Simulation summary

| Formula | Symmetry | Case | Method | Remark | Result | experiment |
|---|---|---|---|---|---|---|
| Sn<sub>3</sub>Si<sub>2</sub>GeO<sub>12</sub> | P2, no. 3 | external pressure of 2.5 GPa | PET-OMAD-S (machine-learned potential) | - | volume 13 Å^3/atom | - |
| Li<sub>2</sub>NiO<sub>2</sub> | Immm, no. 71 | - | PBEsol | - | lowest zone-centre optic mode frequency (negative when imaginary) 262.3 cm-1 | - |
| Cs2NaScF6 | Fm-3m | - | AM05 | doubtful | directional harmonic mean hole mass ⟨1/m<sub>h</sub>*⟩⁻¹ 3.199 m₀ | - |
| zincblende ZnTe | - | (001) plane strained biaxially by +2.25% | MACE-MPA-0 (machine-learned potential) | - | total energy per atom referenced to zero strain 4.952 meV atom⁻¹; mean biaxial stress (tension positive) 1.159 GPa | - |
| hcp Ru | - | external pressure of 2 GPa | PBE | - | volume 14 Å^3/atom | Ru (P63/mmc) at ambient pressure: volume = 13.57 Å³/atom (diffraction) |
| ordered Cd<sub>0.5</sub>Zn<sub>0.5</sub>Te | P3m1, no. 156 | - | HSE06@PBE | - | calculated bandgap 1.6 eV | - |
| In<sub>2</sub>Ga<sub>5</sub>AlN<sub>8</sub> | Cm, no. 8 | (100) plane strained biaxially by +4.5% | PBE | - | volume 14 Å^3/atom | - |
| HfS<sub>2</sub> | - | freestanding sheet | revPBE | - | calculated min. direct gap 2.092 eV | - |
| Sr<sub>2</sub>HfTiO<sub>6</sub> | P4/mmm, no. 123 | - | PBE | doubtful | directional harmonic mean hole mass ⟨1/m<sub>h</sub>*⟩⁻¹ 1.304 m₀ | - |
| B<sub>3</sub>N<sub>2</sub>P | Imm2, no. 44 | uniaxial strain ∥ [100]: +0.8% | mBJ | - | electron effective mass m* 0.38 m₀ | - |
| WSeTe | - | freestanding sheet, uniaxial ε = +1.5% along the shortest lattice translation | PBEsol | - | mean NN distance 2.591 angstrom; thickness between the outermost atoms 3.475 angstrom; minimum first-shell coordination distance d<sub>min</sub> of Se 2.536 angstrom; first-shell Se bond distance (max.) 2.546 angstrom; resulting in-plane strain in the transverse direction -0.248 % | - |
| cubic HfO<sub>2</sub> | - | - | rSCAN | doubtful: it includes the strain energy of another functional's geometry | energy per atom referenced to the P21/c structure 81.12 meV atom⁻¹ | - |